{"formula": "HfWN2", "sg": "No. 187", "xc": "r²SCAN", "B0 [GPa]": 315}
{"formula": "WC-type NbN", "xc": "PET-OMAD-S (machine-learned potential)", "B0 [GPa]": 296, "experiment": "NbN (hexagonal epsilon, P63/mmc): bulk modulus = 373 GPa (ceramic, 300 K, ultrasonic measurements)"}
{"formula": "Cu", "xc": "PBEsol", "B0 [GPa]": 165, "experiment": "bulk modulus = 140 GPa (293 K, soft)"}
{"formula": "B2CoNi", "sg": "No. 123", "xc": "MACE-MPA-0 (machine-learned potential)", "B0 [GPa]": 364}